* trigonal In3AlN3Sb in P3m1, no. 156, in the In3AlN3As lattice: HISS computed band gap 0.0 eV
* ZnAu2Sn in Pm: SevenNet-l3i5 (machine-learned potential) (remark: doubtful: it relaxed to a cell whose proportions differ from the given one's by over 8%; without LO-TO splitting) ω_max(Γ) 153 cm^-1
* Cs2AgGaF6 in Fm-3m: r2SCAN static relative permittivity 7
* cubic Rh7Ga in Fm-3m, no. 225, +2.4% strain along [001], no Poisson relaxation: PET-MAD-S 1.6 (machine-learned potential) strain energy per atom 8.047 meV per atom, applied uniaxial stress (σ > 0 for tension) 7.682 GPa
* orthorhombic La2Pt4ZnAg3 in C222, no. 21: PBEsol polycrystalline longitudinal sound velocity 3.585 km/s, polycrystalline shear wave velocity 1.519 km/s, Debye temperature from elastic constants 188.9 K
* Zr2TeSe6 in C2/m: r2SCAN computed smallest valence-to-conduction band gap at the same k-point 0.984 eV
* NaFeO6Br in P312: PBEsol incompressibility 65 GPa
* MgZrIrCo in F-43m, +1.5% biaxial strain in the (110) plane: HSE12 computed band gap 0.0 eV
* hexagonal-diamond Ge in P6_3/mmc, no. 194, +1.2% biaxial strain parallel to (11-20): vdW-DF3-opt2 (remark: without LO-TO splitting) ω_max(Γ) 273 cm^-1; vs experimental value: unstrained Ge (4-layer polytype, P63/mmc): highest zone-centre phonon 299 cm⁻¹ (powder, Raman)
* orthorhombic NbPd2 in Immm, no. 71: r2SCAN E_f -0.4 eV per atom
* rhombohedral Y2NS in R3m, no. 160: HSE06 computed band gap 0.0 eV
* trigonal BaLaGa2Ge2 in P-3m1, no. 164: AM05 electronic DOS in a window of about ±0.2 eV centered on the Fermi energy 0.455 states/eV per atom
* ScTiCo4 in F-43m: AM05 electronic DOS in a window of about ±0.2 eV centered on the Fermi energy 1.126 states/eV per atom
* rhombohedral Sr2Au3Pb in R-3m, no. 166, in the Sr2Au3Ge lattice: PBEsol lowest zone-centre optic mode frequency (negative when imaginary) 41.21 cm^-1
* cubic Mg2HgPb in Fm-3m, no. 225: BLYP volume per atom 25 Å^3/atom
* rhombohedral Ga4AlN2As3 in R3m, no. 160, +0.5% biaxial strain parallel to (0001): PET-OMat-S (machine-learned potential) lowest zone-centre optic mode frequency (negative when imaginary) 43.87 cm^-1
* orthorhombic ordered Sc0.625Ga0.375N in Immm, no. 71: PBEsol direction-averaged hole mass mh (harmonic mean) 0.391 m0, GH 141.0 GPa, aggregate Young's modulus Y (VRH) 345.7 GPa, Voigt-Reuss-Hill Poisson ratio ν_VRH 0.226, polycrystalline longitudinal sound velocity 8.633 km/s
* trigonal InGa3PBi3 in P3m1, no. 156: PBEsol volume per atom 30 Å^3/atom
* rhombohedral Nb2NiAl3 in R-3m, no. 166: PBEsol (remark: without LO-TO splitting) ω_max(Γ) 538 cm^-1
* orthorhombic K2MgH3F in Immm, no. 71, +1% biaxial strain parallel to (001): PBEsol strain energy per atom 0.657 meV per atom, half-trace of the in-plane stress tensor (compression negative) 0.671 GPa
* orthorhombic ordered HfIn0.5Ga0.5 in Amm2, no. 38: PET-OMat-S (machine-learned potential) (remark: without LO-TO splitting) ω_max(Γ) 215 cm^-1
* cubic Hf3NbC4 in Pm-3m, no. 221: PBEsol E_f -0.9 eV per atom
* LaPtGe3 in I4mm, +3% uniaxial strain along [001], other dimensions held: HSE06 electronic DOS in a window of about ±0.2 eV centered on the Fermi energy 0.188 states/eV per atom, strain energy per atom 8.634 meV per atom, applied uniaxial stress (σ > 0 for tension) 4.465 GPa
* orthorhombic Ti4C3N in Cmmm, no. 65: PBEsol electron-phonon coupling constant λ 0.340, electronic mean free path at T = 300 K 10.71 nm
* Na2CdSiS3Te in Cm: PBEsol lowest zone-centre optic mode frequency (negative when imaginary) 49.76 cm^-1, average high-frequency dielectric constant 5.324, mean long-wavelength refractive index 2.307
* monoclinic ordered Ge0.5Sn0.5S1.5Se0.5 in Pm, no. 6: HSE06+D3(BJ) electron effective mass m* 0.34 m0
* Cu2Zn3 in P-3m1, on the lattice of Cu2Al3: HSE03 electronic DOS in a window of about ±0.2 eV centered on the Fermi energy 0.324 states/eV per atom
* hexagonal TaNi5 in P-62m, no. 189, uniaxial [0001] strain of -4.5%: MACE-MPA-0 (machine-learned potential) strain energy per atom 22.23 meV per atom, applied uniaxial stress (σ > 0 for tension) -13.28 GPa
* NbV2Si6 in C222: PET-MAD-S 1.6 (machine-learned potential) volume per atom 13 Å^3/atom
* monoclinic NaAsS2 in Cc, no. 9: PBEsol average high-frequency dielectric constant 6.350, mean long-wavelength refractive index 2.520
* tetragonal ordered Rb0.5Na0.25Li0.25Br in P4mm, no. 99: LDA (remark: doubtful) direction-averaged hole mass mh (harmonic mean) 0.847 m0
* monoclinic VTaC in P2_1/m, no. 11, in the TiTaC lattice: PBEsol intrinsic resistivity at 300 K 36 μΩ·cm